Simulation summary

r2SCAN+rVV10 gives Cu2Sb-type MnAlGe ((110) in-plane biaxial strain of -1%) a mean atomic volume of 14 Å3/atom. Experiment gives unstrained MnAlGe (P4/nmm) a volume of 15.15 Å³/atom (diffraction). HSEsol+SOC predicts that AuCd-type MoIr ((001) in-plane biaxial strain of -2%) has a mean atomic volume of 14 Å3/atom. When unstrained MoIr (Pmma) is measured, the volume is 14.64 Å³/atom (diffraction). PET-MAD-S 1.6 (machine-learned potential) predicts that LaCuIn3 intermetallic (space group Fmm2) has a mean atomic volume of 23 Å3/atom. PET-OMat-S (machine-learned potential) predicts that Ge1 Si1 (space group Pmma) ((010) in-plane biaxial strain of +4.5%) has a mean atomic volume of 24 Å3/atom. PET-OMat-S+D3(BJ) (machine-learned potential) predicts that Ga4AlPAs4 (space group R3m) (-0.75% biaxial strain in the (0001) plane) has a mean atomic volume of 22 Å3/atom. r2SCAN predicts that Sc2IrCu intermetallic (space group Immm) has a mean atomic volume of 17 Å3/atom. PET-MAD-S 1.6 (machine-learned potential) predicts that Y3AgZn2 (space group P4/mmm) has a mean atomic volume of 23 Å3/atom. PBEsol predicts that Mn3FeRh2 (space group P4/mmm) has a mean atomic volume of 12 Å3/atom. HSE06 predicts that Cd4 Hg1 S1 Te4 (space group R3m) has a mean atomic volume of 33 Å3/atom. PBEsol gives Cu5Ga (space group Cmmm) a mean atomic volume of 12 Å3/atom. MS-PBEl gives Ti2CoIr3 intermetallic (space group R-3m) a mean atomic volume of 15 Å3/atom. PBEsol predicts that the gold antimonide AuSb2 (space group Pnnm) has a mean atomic volume of 26 Å3/atom. When AuSb2 (Fm-3m) is measured, the volume is 24.57 Å³/atom (diffraction).